{"compound": "Hf₃S₂SeTe₃", "space_group": "R3", "method": "HSE06+D3(BJ)", "volume per atom [Å³/atom]": 25.2}
{"compound": "AgBiF₄", "space_group": "I4₁/amd", "method": "SevenNet-l3i5 (machine-learned potential)", "softest optical mode frequency at q = 0 (negative if unstable) [cm⁻¹]": 24.80}
{"compound": "AlBiClS₄Sb", "space_group": "Cm", "method": "rVV10", "reciprocal of the direction-averaged inverse hole effective mass [m₀]": 0.775, "shear modulus (VRH average) [GPa]": 21.79, "aggregate Young's modulus Y (VRH) [GPa]": 54.41, "ν_VRH": 0.249, "longitudinal acoustic velocity (polycrystalline average) [km/s]": 3.709}
{"compound": "Al₃AsN₂", "space_group": "Cm", "method": "r2SCAN+SOC", "remark": "doubtful: it includes the strain energy of another functional's geometry", "formation energy per atom [eV/atom]": -0.84}
{"compound": "HfNi₄Ti", "space_group": "F4̄3m", "method": "DFT-PBEsol", "ν_VRH": 0.318, "longitudinal acoustic velocity (polycrystalline average) [km/s]": 5.575, "shear sound speed (polycrystalline) [km/s]": 2.880, "Debye temperature from elastic constants [K]": 411.5}
{"compound": "CoNiB2", "space_group": "Amm2", "method": "optB88-vdW", "formation energy per atom [eV/atom]": -0.27}
{"compound": "TiW2Mo2C5", "space_group": "P3m1", "method": "OFR2", "magnetization M [μB per atom]": 0.06}
{"compound": "BaInPt₂", "space_group": "R3̄m", "method": "r2SCAN+rVV10", "DOS within ~0.2 eV of E_F [states/eV per atom]": 0.393, "Fermi velocity averaged over the Fermi surface [10⁵ m/s]": 5.848}
{"compound": "TaTe2", "space_group": "R3m", "method": "DFT (LDA)", "softest optical mode frequency at q = 0 (negative if unstable) [cm⁻¹]": 103.5}
{"compound": "LaSbO₄ (lanthanum orthoantimonate)", "space_group": "I4₁/a", "method": "DFT-r2SCAN", "remark": "doubtful", "reciprocal of the direction-averaged inverse hole effective mass [m₀]": 4.052}
{"compound": "FeGe₂ (iron digermanide)", "space_group": "I4/mcm", "system": "+2.4% (110) biaxial strain", "method": "PBEsol+DMFT", "long-time d-shell moment in the paramagnet (maximum over sites) [Bohr magnetons]": 1.003, "max. d-shell μ_inst [Bohr magnetons]": 1.947, "m*/m_band": 2.690}
{"compound": "Al₃MgSr", "space_group": "I4̄m2", "method": "PET-MAD-S 1.6 (machine-learned potential)", "elastic stiffness c44 [GPa]": 41.54, "ν_VRH": 0.205, "longitudinal acoustic velocity (polycrystalline average) [km/s]": 5.795, "shear sound speed (polycrystalline) [km/s]": 3.530, "Debye temperature from elastic constants [K]": 404.8}
{"compound": "Ag₂F₅Sc", "space_group": "Immm", "system": "1.5 GPa", "method": "DFT-r2SCAN", "remark": "without LO-TO splitting", "top zone-centre optical mode [cm⁻¹]": 533}
{"compound": "WCu", "space_group": "P4/mmm", "method": "DFT-PBEsol", "ρλ figure of merit for basal-plane transport [10⁻¹⁶ Ω m²]": 5.034, "c-axis resistivity–mean free path product [10⁻¹⁶ Ω m²]": 9.610}
{"compound": "wurtzite cadmium(II) telluride", "system": "under uniaxial strain of +0.5% in the [0001] direction", "measured": "CdTe (P63mc): band gap = 1.47 eV (film, UV-Vis absorption)", "method": "DFT (LDA)", "computed E_g^dir [eV]": 0.615}
{"compound": "As₂BrIZn₄", "space_group": "I4̄", "system": "-1.6% (100) biaxial strain", "method": "DFT-PBEsol", "remark": "doubtful", "low-frequency dielectric constant": 13.9}
{"compound": "CdCu₂S₂SeSnTe", "space_group": "P1", "method": "DFT-r2SCAN", "average distance d_avg from Te to the 4 nearest atoms [Å]": 2.680}
{"compound": "Al₂Ru", "space_group": "I4/mmm", "method": "PET-OMAD-S (machine-learned potential)", "shear modulus (VRH average) [GPa]": 108.9, "aggregate Young's modulus Y (VRH) [GPa]": 268.1, "elastic stiffness c11 [GPa]": 281.1, "elastic stiffness c12 [GPa]": 114.9, "elastic stiffness c13 [GPa]": 112.4, "elastic stiffness c33 [GPa]": 255.0}
{"compound": "MgS₃SeZn₃", "space_group": "R3m", "method": "RS-DDH", "computed E_gap [eV]": 3.12}
{"compound": "Cu₂O₃Si", "space_group": "Cmc2₁", "system": "-1.6% (100) biaxial strain", "method": "PET-MAD-S 1.6+D3(BJ) (machine-learned potential)", "volume per atom [Å³/atom]": 12.3}
{"compound": "CrNiSe2", "space_group": "P-31m", "system": "on the lattice of TiCrSe2", "method": "DFT-PBEsol", "softest optical mode frequency at q = 0 (negative if unstable) [cm⁻¹]": 33.19}
{"compound": "SSeZn₂", "space_group": "P3m1", "system": "2 GPa", "method": "DFT-PBEsol", "volume per atom [Å³/atom]": 20.2}
{"compound": "Cd₂Mg₃S₂Te₃", "space_group": "R3m", "system": "+2% biaxial strain parallel to (0001), zero out-of-plane strain", "method": "DFT-PBEsol", "remark": "without LO-TO splitting", "top zone-centre optical mode [cm⁻¹]": 292}
{"compound": "Pb₆S₇Sn", "space_group": "R3̄m", "method": "PET-MAD-S 1.6 (machine-learned potential)", "shear modulus (VRH average) [GPa]": 27.45, "aggregate Young's modulus Y (VRH) [GPa]": 70.77, "elastic stiffness c11 [GPa]": 91.15, "elastic stiffness c12 [GPa]": 32.05, "elastic stiffness c13 [GPa]": 44.72, "elastic stiffness c33 [GPa]": 77.99}
{"compound": "CsKMg₄Rb₂Sb₄", "space_group": "I4mm", "method": "r2SCAN+D3(BJ)-ATM+SOC", "computed E_g^dir [eV]": 1.378}
{"compound": "IrRu₂", "space_group": "P6̄m2", "method": "DFT (LDA)", "DOS within ~0.2 eV of E_F [states/eV per atom]": 0.802}
{"compound": "Al₂Ir₂NiTa₃Zn", "space_group": "Amm2", "method": "MACE-MPA-0 (machine-learned potential)", "softest optical mode frequency at q = 0 (negative if unstable) [cm⁻¹]": 68.19}
{"compound": "CaS₂Y", "space_group": "P4/mmm", "method": "PET-MAD-S 1.6 (machine-learned potential)", "remark": "without LO-TO splitting", "top zone-centre optical mode [cm⁻¹]": 277}
{"compound": "HfZn₂", "space_group": "P3̄m1", "measured": "HfZn2 (Fd-3m): volume = 16.34 Å³/atom (diffraction)", "method": "DFT-PBEsol", "volume per atom [Å³/atom]": 16.1}
{"compound": "Au₂SrZn", "space_group": "R3̄m", "method": "DFT-r2SCAN", "resistivity ρ at 300 K [μΩ·cm]": 12.7}
{"compound": "TiNbMoAl", "space_group": "P4mm", "method": "DFT-HSE06", "remark": "without LO-TO splitting", "top zone-centre optical mode [cm⁻¹]": 318}
{"compound": "bixbyite indium sesquioxide", "measured": "band gap = 2.7 eV (300 K, indirect)", "method": "GW (G0W0@r2SCAN)", "computed E_gap [eV]": 1.99}